Simulation summary

Formula & Symmetry & System & measured & Theory & Computed E$_{g}$ [eV] \\
\hline
ordered W$_{0.5}$Mo$_{0.5}$Se$_{2}$ & P-6m2 & biaxial ε$_{∥}$ = +1.5%, (0001) plane & W0.5Mo0.5Se2 (monolayer, P63/mmc): optical gap = 1.57 eV (monolayer, 300 K, photoluminescence) & LDA & 0.72 \\